Simulation summary

HfO₂ (hafnium oxide) (Pbca), (0 0 1) surface, 10.1 Å thick film by DFT-PBEsol → EA 3.98 eV; vs experimental value: HfO2 (phase not stated): electron affinity 2.5 eV
alpha-MoO₃ (Pnma), two-dimensional crystal, 2 monolayers by HSE06@PBE → theoretical energy gap 3.26 eV; vs experimental value: bulk MoO3 (orthorhombic layered, Pnma): band gap 3.0 eV
SbFeO3 (R3c), Sn substituting for Sb, 1 in 6 by DFT (r2SCAN) (remark: doubtful) → net spin magnetization integrated over the cell 0.122 μ_B, largest single-site spin moment (m_max) 3.930 μ_B
rock-salt PbSe (Fm-3m), (110) surface, 10.8 Å film by DFT-PBEsol → theoretical energy gap 0.00 eV; vs experimental value: bulk PbSe (rocksalt, Fm-3m): band gap 0.26 eV (direct)